## rhombohedral Ti2HfVN4 [R3m], -1.5% biaxial strain in the (0001) plane
MACE-MPA-0 (machine-learned potential) results
volume: 10 Å³/atom

## rhombohedral Ir2AgCu3Al2 [R3m], +1% biaxial strain in the (0001) plane
r²SCAN results
volume: 14 Å³/atom

## triclinic C10H18Br2N4S2Sn [P-1], +2.4% uniaxial strain along [010]
rVV10 results
remark: doubtful: the cells may differ in a second way, such as a distortion that only some of them made, so their differences needn't come from the stated change
volume: 11 Å³/atom
experiment: unstrained C10H18Br2N4S2Sn (P-1): volume 11.75 Å³/atom (293 K, diffraction)

## tetragonal Mn2Co4SiGe [P4/mmm], +2% biaxial strain in the (001) plane
MACE-MPA-0 (machine-learned potential) results
volume: 12 Å³/atom

## rhombohedral PdCo2RhO6 [R3], R3 order with 75% unlike pairs
CHGNet 0.3.0 (machine-learned potential) results
volume: 11 Å³/atom

## monoclinic ZrTiSSe3 [Pm], +1.5% uniaxial strain along [001]
rev-vdW-DF2 results
volume: 23 Å³/atom

## orthorhombic FePd3Ag [Cmcm]
PBEsol results
volume: 14 Å³/atom

## orthorhombic MoCu3 [Pmmn]
PBEsol results
volume: 12 Å³/atom

## orthorhombic Ti3TaMn4 [Fmmm]
PBEsol results
volume: 13 Å³/atom

## triclinic C9H6AuClN3PS3 [P-1], at 2 GPa
PET-OMat-S+D3(BJ) (machine-learned potential) results
volume: 12 Å³/atom
experiment: C9H6AuClN3PS3 (P-1) at ambient pressure: volume 14.09 Å³/atom (100 K, diffraction)

## trigonal BaIrAlO6 [P-31c]
PBEsol results
volume: 14 Å³/atom

## triclinic MnWCr10 [P-1]
r²SCAN results
volume: 12 Å³/atom